Simulation summary

r2SCAN, against HSE06's band edges gives Co on Sn's site in Al2SnO5 in Cmcm a depth of the donor charge transition level from the CBM of 3.84 eV, a defect acceptor level above the valence band edge of 2.14 eV and an ionization energy of the deepest defect level, measured from the nearer band edge of 2.14 eV. the study of doping limits (r2SCAN, against HSE06's band edges) predicts that orthorhombic Ag2CdSiS4 in Pmn21, orthorhombic has an E_CBM − E_pin for n-type doping of 0.87 eV and a p-type Fermi-level pinning energy above the valence-band maximum of 0.15 eV. r2SCAN+U gives spiroffite (Mn2Te3O8) a modulus of elasticity in shear of 25 GPa and an E-modulus of 62 GPa. DFT-r2SCAN gives orthorhombic Hf3Co in Cmcm, orthorhombic a compression modulus of 118 GPa. r2SCAN+U gives Th2S3-type Ti2O3 a compression modulus of 209 GPa. When Ti2O3 (Pnma) is measured, the bulk modulus is 258.3 GPa (powder, synchrotron X-ray diffraction under pressure). r2SCAN+U gives pyroxmangite (MnSiO3) in P-1, triclinic a crystal elongation from the Wulff construction of 1.532, a Wulff shape flatness of 1.37, a Wulff area ratio A_{hkl}/A_total for the dominant form of 31 %, an area-averaged γ of the equilibrium crystal shape (ECS) of 0.97 J/m^2 and an E_f of a 5 nm nanoparticle of -2.609 eV atom⁻¹. DFT-r2SCAN predicts that Th2Al2C3 in Pnnm has a formation energy from the elements of -0.46 eV atom⁻¹. DFT-r2SCAN gives the (100) surface of Ba3Ag4Sn4 in Immm a surface energy σ of 0.57 J/m^2. DFT-r2SCAN gives monoclinic Nb18Si6C5S in C2/m, monoclinic (without spin polarization) a D_calc of 7.25 g/cc, a cohesive energy per atom of 6.85 eV atom⁻¹ and a total DOS at the Fermi energy of 0.415 per eV per atom. r2SCAN+rVV10 gives monoclinic Cu2GeTe2S in Cc, monoclinic a modulus of elasticity in shear of 26 GPa and an E-modulus of 69 GPa. r2SCAN+rVV10 predicts that monoclinic SrAl2O4 has a mean atomic volume of 13.5 Å³/atom. Measurements on SrAl2O4 (P21) find a volume of 13.71 Å³/atom (diffraction). r2SCAN+rVV10 predicts that Heusler Co2NbGa has a formation energy from the elements of -0.36 eV atom⁻¹. the study of a defect (r2SCAN, against HSE06's band edges) gives a vanadium atom occupying a tantalum lattice site in orthorhombic BaTa6O16 in Amm2, orthorhombic a ΔHf of the defect at EF = E_VBM + Eg/2 in its most favorable growth limit of 1.24 eV. DFT-r2SCAN predicts that a neutral oxygen vacancy in orthorhombic GdVO3 in Pnma, orthorhombic (in the oxygen-rich limit) has an E_f of 6.06 eV. DFT-r2SCAN predicts that tetragonal TaRh in P4/mmm, tetragonal has a modulus of elasticity in shear of 88 GPa and an E-modulus of 238 GPa. DFT-r2SCAN gives orthorhombic Mg2Pd5Sb in Pbam, orthorhombic a compression modulus of 133 GPa. r2SCAN+U gives ludwigite-type Ni5HfO4(BO3)2 a mean atomic volume of 9.9 Å³/atom. Experimentally, Ni5HfO4(BO3)2 (Pnma) has a volume of 9.78 Å³/atom (diffraction). DFT-r2SCAN predicts that triclinic Mg7In8CrF40 in P-1, triclinic has a formation energy from the elements of -3.16 eV atom⁻¹. DFT-r2SCAN gives the cubic Sc4ZnGa12 (111) surface in Im-3m, cubic a surface energy σ of 0.72 J/m^2. r2SCAN+rVV10 gives Gd3CuO6 in Ia-3 a calculated band-gap energy of 0.43 eV. DFT-r2SCAN gives the tetragonal Zr8C4O (100) surface in P-4m2, tetragonal a surface energy σ of 1.68 J/m^2. DD-RSH-CAM with spin-orbit coupling predicts that TlBS2 in R-3m has a calculated band-gap energy of 2.54 eV. DFT-r2SCAN predicts that the orthorhombic La3InTe2 (010) surface in Immm, orthorhombic has a surface energy σ of 0.55 J/m^2. HSE06 with spin-orbit coupling gives orthorhombic Au3InBi2 in Cmcm, orthorhombic a HSE06 band gap reduction due to spin-orbit coupling of 0.00 eV. r2SCAN+rVV10 gives TaNb5C4 in C2/m a magnetic moment of 0.00 μ_B/atom. the study of a defect (r2SCAN+rVV10, along one configuration coordinate) predicts that an arsenic atom occupying a selenium lattice site in tetragonal Mg4TeSe2S in P-4m2, tetragonal has a defect emission linewidth (FWHM) at T = 300 K of 0.40 eV and a defect Huang-Rhys factor S of 14.8. DFT-r2SCAN gives a neutral oxygen vacancy in triclinic Sr4Hf3TiO12 in P-1, triclinic a vacancy-induced Δμ_tot of 0.00 μB. DFT-r2SCAN gives the monoclinic Hf3SnO8 (001) surface in P2, monoclinic (against: SiC) an ionisation energy I at the semilocal level of 7.57 eV and an E_vac − E_CBM (semilocal DFT) of 3.15 eV. r2SCAN+rVV10 predicts that cubic Sc6In2N in Fm-3m, cubic has a crystal elongation from the Wulff construction of 1, a Wulff shape flatness of 1, an area-averaged γ of the equilibrium crystal shape (ECS) of 1.371 J/m^2, an E_f of a 5 nm nanoparticle of -0.630 eV atom⁻¹ and a Wulff shape sphericity Ψ of 0.92. r2SCAN+rVV10 predicts that La2GdO3 in P-3m1 has a magnetic moment of 0.00 μ_B/atom. DFT-r2SCAN gives orthorhombic Ir6ZnAl5 in Cmmm, orthorhombic a formation energy from the elements of -0.95 eV atom⁻¹. DFT-r2SCAN gives CoP3 skutterudite a formation energy from the elements of -0.51 eV atom⁻¹. Measurements on CoP3 (Im-3) find a formation enthalpy of -204.6 kJ/mol (298 K).